How well do first-principles methods describe GdZrSb (I4/mmm)?

Lattice constant a. Calculations give 4.236 Å with DFT (PBEsol). Experiment gives 4.261 Å (powder X-ray diffraction).

Lattice constant c. Calculations give 16.63 Å with DFT (PBEsol). Experiment gives 16.455 Å (powder X-ray diffraction).